Computed values

evGW@r²SCAN run on SiBr2Cl (C2/m), at 1 GPa finished: calculated E_g (direct) = 7.521 eV
HSE run on Y10BC (C2/m) (remark: doubtful: the cell and its end members may not have kept one structure) finished: ΔH_mix relative to Y5C (R-3m) and Y5B (R-3m) = -0.144 meV atom⁻¹
MACE-MPA-0+D3(BJ) (machine-learned potential) run on MgHgZn2S4 (P3m1) finished: isotropic shear modulus μ (Hill approximation) = 21.73 GPa, polycrystalline Young's modulus (Hill) = 58.79 GPa, C11 = 94.99 GPa, C12 = 54.60 GPa, C13 = 45.41 GPa, C33 = 118.8 GPa
GGA-PBEsol run on AgNaSn2Br6 (R3) finished: B_0 = 21 GPa
HSE run on B4Al3NP6 (R3m) finished: calculated E_g (direct) = 1.026 eV
r²SCAN run on CsH2N (Cm), +1% biaxial strain in the (100) plane finished: V/N = 19 Å³ per atom
HSE run on AlB2N3 (Cm) finished: calculated E_g (direct) = 4.617 eV
HSE12 run on Y3Zr3Sb5As (Cm) finished: V/N = 26 Å³ per atom
GGA-PBEsol run on LiPbIrH6 (F-43m) (remark: doubtful: the cell is unstable against strain in DFT) finished: C11 = 74.66 GPa, C12 = 31.03 GPa, C44 = -10.72 GPa
mBEEF run on AuIn4AlTe8 (P-42m) finished: calculated E_g = 0.6 eV
PET-MAD-S 1.6 (machine-learned potential) run on Cu2InGaTe4 (I-42m) finished: lowest optical phonon frequency at Γ (imaginary shown as negative) = 53.11 cm⁻¹
PET-OMAD-S (machine-learned potential) run on Si7C5 (P31m) finished: V/N = 12 Å³ per atom
GGA-PBEsol run on Ta2W3Ti2 (R-3m), on the lattice of Ta2W3Mo2 finished: electrical resistivity at 300 K = 28 μΩ·cm
r²SCAN run on Zr6Nb (R-3) finished: DOS near E_F (about ±0.2 eV) = 1.344 states/eV per atom
HSE run on Ca2CuPtN (P4/mmm) (remark: without LO-TO splitting) finished: top zone-centre optical mode = 686 cm⁻¹
M11-L run on Zn3Se2Te (C222) finished: orientationally averaged effective hole mass (harmonic average) = 0.552 m_0
BEEF-vdW run on Ga3SbNAs3 (Amm2) finished: V/N = 23 Å³ per atom
rVV10 run on Hf2PtSe6 (P-3m1) finished: E_form = -1.0 eV/atom
r²SCAN run on NaH2N (Pmmn) finished: lowest optical phonon frequency at Γ (imaginary shown as negative) = -26.71 cm⁻¹, orientationally averaged electronic relative permittivity ε_r,∞ = 2.691, polarization-averaged long-wavelength refractive index = 1.640
mBEEF run on La2O2ClI (P4mm) (remark: doubtful: it relaxed to a cell whose proportions differ from the given one's by over 8%) finished: E_form = -3.3 eV/atom
GGA-PBEsol run on LuAsO4 (I41/amd) finished: B_0 = 147 GPa
r²SCAN run on In2Mg (I4/mcm) finished: V/N = 25 Å³ per atom
r²SCAN run on wurtzite BP (P63mc), -3.6% uniaxial strain along [0001] finished: V/N = 11 Å³ per atom; vs measured: unstrained BP (F-43m): volume = 11.77 Å³/atom (diffraction)
SevenNet-l3i5 (machine-learned potential) run on KZrNO5 (C2/c) finished: lowest optical phonon frequency at Γ (imaginary shown as negative) = -210.6 cm⁻¹
GGA-PBEsol run on Zn6S3Se2Te (P-4m2) finished: calculated E_g = 1.0 eV
HSE06+BSE run on Li7O2I3 (I4/mmm), on the lattice of Li7O2Br3 finished: n_BSE(589 nm) = 2.335
GGA-PBEsol run on Nb2PtCu (I4/mmm) finished: E_form = -0.3 eV/atom
GGA-PBEsol run on LiAuAs2 (C2/m) finished: B_0 = 34 GPa
GGA-PBEsol run on RhAsSe (P213), +1.5% biaxial strain in the (111) plane, other dimensions held finished: lowest optical phonon frequency at Γ (imaginary shown as negative) = 120.3 cm⁻¹, orientationally averaged electronic relative permittivity ε_r,∞ = 21.97, polarization-averaged long-wavelength refractive index = 4.688
TM run on Cd3ZnSTe3 (R3m), +3% biaxial strain in the (11-20) plane finished: calculated E_g (direct) = 0.217 eV
M06-2X run on KNbCl6 (R-3), at 8 GPa finished: calculated E_g (direct) = 5.964 eV
r²SCAN+rVV10 run on ordered MoS0.5Te1.5 (P-3m1), -3% biaxial strain in the (0001) plane (remark: without LO-TO splitting) finished: top zone-centre optical mode = 415 cm⁻¹